[r2SCAN+rVV10] AsRuSe [P2_1]: volume = 17.6 Å^3/atom
[DFT-r2SCAN] In8Pb2Sn [C2/m]: volume = 27.4 Å^3/atom
[r2SCAN+rVV10] BiSnTe [P-3m1]: volume = 32.3 Å^3/atom
[r2SCAN+U] LiNiO2 (lithium nickel dioxide) [P2_1/m]: volume = 8.4 Å^3/atom
[DFT-r2SCAN] GeS2Zn [P3m1]: volume = 20.7 Å^3/atom
[r2SCAN+rVV10] Hf2TeSe [P-6m2]: volume = 21.1 Å^3/atom
[DFT-HSE06] Cu8MgO16Y3 [P1]: volume = 10.6 Å^3/atom
[DFT-r2SCAN] Hf2O13Ta2Zr2 [C2/m]: volume = 14.1 Å^3/atom
[DFT-r2SCAN] wurtzite cadmium(II) telluride: volume = 35.3 Å^3/atom [experiment: CdTe (F-43m): volume = 34.01 Å³/atom (diffraction)]
[r2SCAN+rVV10] IInTe [P3m1]: volume = 39.6 Å^3/atom [experiment: IInTe (P21/c): volume = 38.96 Å³/atom (diffraction)]
[DFT-r2SCAN] CoRu2B [Pnma]: volume = 11.0 Å^3/atom
[DFT-r2SCAN] chalcopyrite As2BeSi [I-42d]: volume = 18.9 Å^3/atom